DFT results

Compound & Space group & Theory & Mean atomic volume [Å3/atom] & expt. \\
\hline
LuAuSi & P6$_{3}$mc & AM05 & 19 & LuAuSi (P-6m2): volume = 18.79 Å³/atom (diffraction) \\